[r2SCAN+D3(BJ)] selenium (Se) in P3121, No. 152, sheared by +2.25% between the [11-20] and [0001] axes (remark: without LO-TO splitting): highest Γ-point phonon frequency = 234 cm⁻¹; vs experiment: unstrained Se (trigonal, P3121): highest zone-centre phonon 238 cm⁻¹ (A1 mode, Raman)
[SevenNet-l3i5 (machine-learned potential)] ordered Ge0.1Sn0.9 in R3m, No. 160, (0001)-plane biaxial strain: +1.5% (remark: without LO-TO splitting): highest Γ-point phonon frequency = 191 cm⁻¹
[rVV10] SnSSe in P-3m1, No. 164 (remark: without LO-TO splitting): highest Γ-point phonon frequency = 300 cm⁻¹
[PBEsol] NaPSe2 in R3m, No. 160 (remark: doubtful; without LO-TO splitting): highest Γ-point phonon frequency = 326 cm⁻¹
[PBEsol] KBa2BiO5 in Immm, No. 71, (010)-plane biaxial strain: -2% (remark: without LO-TO splitting): highest Γ-point phonon frequency = 612 cm⁻¹
[r2SCAN] Ra2LuBiO6 in Fm-3m, No. 225 (remark: without LO-TO splitting): highest Γ-point phonon frequency = 669 cm⁻¹
[PET-OMAD-S (machine-learned potential)] IrRhZnGa in F-43m, No. 216 (remark: without LO-TO splitting): highest Γ-point phonon frequency = 220 cm⁻¹
[PBEsol] InGa4P5 in R3m, -2% uniaxial strain along [0001] (remark: without LO-TO splitting): highest Γ-point phonon frequency = 391 cm⁻¹
[PBEsol] metacinnabar (mercury sulfide), sheared by +3.6% between the [110] and [001] axes (remark: without LO-TO splitting): highest Γ-point phonon frequency = 173 cm⁻¹; vs experiment: HgS (F-43m): highest zone-centre phonon 177 cm⁻¹ (film, optical spectra)
[r2SCAN] Nb5In in P4/mmm, No. 123, +3.6% (001) biaxial strain, out-of-plane dimension fixed (remark: without LO-TO splitting): highest Γ-point phonon frequency = 204 cm⁻¹
[rev-vdW-DF2] Sn2PtSe6 in P-31m, No. 162, +1.5% (0001) biaxial strain, out-of-plane dimension fixed (remark: without LO-TO splitting): highest Γ-point phonon frequency = 222 cm⁻¹
[PET-MAD-S 1.6 (machine-learned potential)] GeSnSSe in R-3m, No. 166 (remark: without LO-TO splitting): highest Γ-point phonon frequency = 227 cm⁻¹